DFT results

Hf$_{6}$Nb$_{2}$WIn$_{3}$ (Cmmm)
functional: DFT-PBEsol
density: 12.34 g/cm³
mean distance to the nearest neighbour: 2.911 Å
lattice constant a: 4.897 Å
lattice constant b: 14.69 Å
lattice constant c: 6.677 Å
mean distance from the W site to its 8 nearest neighbours: 2.870 Å

MnSc$_{2}$O (R3m)
functional: DFT-r2SCAN
density: 4.386 g/cm³
mean distance to the nearest neighbour: 2.408 Å
lattice constant a: 3.096 Å
lattice constant c: 22.00 Å
mean distance from the Mn site to its 12 nearest neighbours: 3.006 Å

Li$_{3}$VS$_{3}$Se (R3m)
functional: DFT-HSE06
density: 1.896 g/cm³
mean distance to the nearest neighbour: 2.267 Å
lattice constant a: 8.604 Å
lattice constant c: 10.12 Å
mean distance from Li to its 6 nearest neighbours: 2.661 Å

AgZr$_{2}$Au$_{3}$ (P4/mmm)
functional: DFT-PBEsol
density: 13.23 g/cm³
mean distance to the nearest neighbour: 2.867 Å
lattice constant a: 3.239 Å
lattice constant c: 10.55 Å
mean distance from the Ag site to its 12 nearest neighbours: 2.964 Å

CdHg2MgSSe3 (Pm)
functional: DFT-r2SCAN
density: 6.071 g/cm³
mean distance to the nearest neighbour: 2.576 Å
lattice constant a: 6.989 Å
lattice constant b: 4.276 Å
lattice constant c: 7.386 Å
β of the conventional cell: 90.21 °

ordered Zn$_{0.75}$Hg$_{0.25}$S (Amm2)
functional: DFT-r2SCAN
density: 4.921 g/cm³
mean distance to the nearest neighbour: 2.349 Å
lattice constant a: 3.903 Å
lattice constant b: 9.321 Å
lattice constant c: 9.739 Å
mean distance from Zn to its 4 nearest neighbours: 2.356 Å

AgCuTlInTe4 (I-4)
functional: DFT-r2SCAN
density: 6.346 g/cm³
mean distance to the nearest neighbour: 2.675 Å
lattice constant a: 6.440 Å
lattice constant c: 12.63 Å
mean distance from the Te site to its 4 nearest neighbours: 2.776 Å

ZnAg$_{6}$Al (P-6m2)
functional: DFT-r2SCAN
density: 9.283 g/cm³
mean distance to the nearest neighbour: 2.832 Å
lattice constant a: 5.721 Å
lattice constant c: 4.668 Å
mean distance from the Zn site to its 12 nearest neighbours: 2.855 Å

Ti$_{3}$SSe$_{3}$Te$_{2}$ (P3m1)
functional: r²SCAN+D3(BJ)
density: 5.333 g/cm³
mean distance to the nearest neighbour: 2.562 Å
lattice constant a: 3.577 Å
lattice constant c: 18.77 Å
mean distance from the Ti site to its 6 nearest neighbours: 2.598 Å

ordered Al0.5In0.5GaNAs (Pm)
functional: DFT-r2SCAN
density: 5.513 g/cm³
mean distance to the nearest neighbour: 2.109 Å
lattice constant a: 5.912 Å
lattice constant b: 3.666 Å
lattice constant c: 6.382 Å
β of the conventional cell: 91.21 °

Pb$_{5}$Si$_{3}$ (P-43m)
functional: DFT-r2SCAN
density: 7.110 g/cm³
mean distance to the nearest neighbour: 2.749 Å
lattice constant a: 6.396 Å
mean distance from the Pb site to its 4 nearest neighbours: 2.799 Å

Ag2LiSb (P63/mmc)
functional: DFT-r2SCAN
density: 7.041 g/cm³
mean distance to the nearest neighbour: 2.757 Å
lattice constant a: 4.732 Å
lattice constant c: 8.377 Å
mean distance from Ag to its 11 nearest neighbours: 3.018 Å

RbCsI$_{2}$S$_{6}$ (Pm)
functional: DFT-HSE06
density: 3.118 g/cm³
mean distance to the nearest neighbour: 2.568 Å
lattice constant a: 5.606 Å
lattice constant b: 7.367 Å
lattice constant c: 8.570 Å
β of the conventional cell: 91.07 °

ZnSi (Pnma)
functional: DFT-r2SCAN
density: 4.648 g/cm³
mean distance to the nearest neighbour: 2.417 Å
lattice constant a: 7.553 Å
lattice constant b: 3.586 Å
lattice constant c: 4.932 Å
mean distance from the Zn site to its 6 nearest neighbours: 2.728 Å

Sr$_{4}$BiTeSBr (I-4m2)
functional: DFT-r2SCAN
density: 4.761 g/cm³
mean distance to the nearest neighbour: 3.162 Å
lattice constant a: 6.530 Å
lattice constant c: 13.07 Å
mean distance from the Sr site to its 6 nearest neighbours: 3.269 Å

Be2Cd3SSe4 (Imm2)
functional: DFT-r2SCAN
density: 5.090 g/cm³
mean distance to the nearest neighbour: 2.348 Å
lattice constant a: 3.969 Å
lattice constant b: 20.47 Å
lattice constant c: 5.648 Å
mean distance from the Be site to its 4 nearest neighbours: 2.293 Å

KHSe (I4mm)
functional: r²SCAN+rVV10
density: 2.415 g/cm³
mean distance to the nearest neighbour: 1.917 Å
lattice constant a: 4.668 Å
lattice constant c: 7.514 Å
mean distance from the K site to its 10 nearest neighbours: 3.315 Å

TiZr$_{2}$Mo (Fm-3m)
functional: DFT-r2SCAN
density: 7.010 g/cm³
mean distance to the nearest neighbour: 2.928 Å
lattice constant a: 6.762 Å
mean distance from the Zr site to its 8 nearest neighbours: 2.928 Å

Ba$_{4}$PCl$_{5}$ (Immm)
functional: DFT-r2SCAN
density: 3.489 g/cm³
mean distance to the nearest neighbour: 3.125 Å
lattice constant a: 4.775 Å
lattice constant b: 8.571 Å
lattice constant c: 17.62 Å
mean distance from the P site to its 6 nearest neighbours: 3.224 Å

Ni3Ga (I4/mmm)
functional: DFT-r2SCAN
density: 9.229 g/cm³
mean distance to the nearest neighbour: 2.470 Å
lattice constant a: 3.638 Å
lattice constant c: 6.684 Å
mean distance from the Ga site to its 12 nearest neighbours: 2.504 Å

L12 Pt3Ga (Pm-3m)
functional: DFT-r2SCAN
density: 18.23 g/cm³
mean distance to the nearest neighbour: 2.763 Å
lattice constant a: 3.908 Å
mean distance from the Ga site to its 12 nearest neighbours: 2.763 Å
experimental value: a = 3.892 Å (γ', AuCu3 type)

Na$_{2}$Te$_{5}$ (C2/m)
functional: DFT-r2SCAN
density: 4.736 g/cm³
mean distance to the nearest neighbour: 2.966 Å
lattice constant a: 9.964 Å
lattice constant b: 8.788 Å
lattice constant c: 5.906 Å
β of the conventional cell: 112.0 °

Pd$_{6}$In$_{3}$Hf$_{2}$Ga (Cmmm)
functional: DFT-r2SCAN
density: 11.28 g/cm³
mean distance to the nearest neighbour: 2.750 Å
lattice constant a: 4.646 Å
lattice constant b: 13.70 Å
lattice constant c: 6.522 Å
mean distance from Hf to its 8 nearest neighbours: 2.757 Å

LiScTe2 (R-3m)
functional: DFT-r2SCAN
density: 4.860 g/cm³
mean distance to the nearest neighbour: 2.955 Å
lattice constant a: 4.165 Å
lattice constant c: 20.95 Å
mean distance from the Sc site to its 6 nearest neighbours: 2.938 Å

YZn$_{3}$Al$_{2}$ (P6/mmm)
functional: DFT-r2SCAN
density: 5.422 g/cm³
mean distance to the nearest neighbour: 2.683 Å
lattice constant a: 5.350 Å
lattice constant c: 4.188 Å
mean distance from the Zn site to its 8 nearest neighbours: 2.639 Å

epsilon-indium monoselenide (P-6m2)
functional: r²SCAN+D3(BJ)
density: 5.443 g/cm³
mean distance to the nearest neighbour: 2.643 Å
lattice constant a: 4.023 Å
lattice constant c: 16.87 Å
shortest distance from In to another atom: 2.643 Å
experimental value: a = 4.005, c = 16.64 Å (X-ray diffraction); InSe (phase not stated): density 5.55 g/cm³

Zn3Si (Pmmm)
functional: DFT-PBEsol
density: 6.461 g/cm³
mean distance to the nearest neighbour: 2.674 Å
lattice constant a: 2.674 Å
lattice constant b: 3.830 Å
lattice constant c: 5.626 Å
mean distance from the Zn site to its 12 nearest neighbours: 2.730 Å

TlGaAlP$_{3}$ (P3m1)
functional: DFT-r2SCAN
density: 4.843 g/cm³
mean distance to the nearest neighbour: 2.397 Å
lattice constant a: 3.984 Å
lattice constant c: 9.830 Å
mean distance from the Tl site to its 4 nearest neighbours: 2.544 Å

WNbMoAl (P4mm)
functional: DFT-r2SCAN
density: 10.26 g/cm³
mean distance to the nearest neighbour: 2.755 Å
lattice constant a: 3.323 Å
lattice constant c: 5.861 Å
mean distance from the W site to its 14 nearest neighbours: 2.938 Å

Li2ZrO3 (C2/c)
functional: DFT-r2SCAN
density: 3.548 g/cm³
mean distance to the nearest neighbour: 1.925 Å
lattice constant a: 10.15 Å
lattice constant b: 5.644 Å
β of the conventional cell: 124.2 °
mean distance from the Zr site to its 3 nearest neighbours: 2.005 Å
experimental value: density 4.15 g/cm³, a = 5.427, b = 9.031, c = 5.423 Å (powder X-ray diffraction, on the paper's own axes)

Ba4MgCd (P4/mmm)
functional: DFT-r2SCAN
density: 3.873 g/cm³
mean distance to the nearest neighbour: 3.699 Å
lattice constant a: 4.330 Å
lattice constant c: 15.69 Å
mean distance from the Cd site to its 8 nearest neighbours: 3.649 Å

rock-salt zinc oxide (Fm-3m), +0.75% isotropic strain within the (110) plane
functional: DFT-r2SCAN
density: 6.845 g/cm³
mean distance to the nearest neighbour: 2.140 Å
shortest distance from O to its first shell of neighbours: 2.140 Å
longest distance from O to its first shell of neighbours: 2.155 Å
strain normal to the (110) plane: -0.664 %
experimental value: unstrained ZnO (rock salt, Fm-3m): density 6.91 g/cm³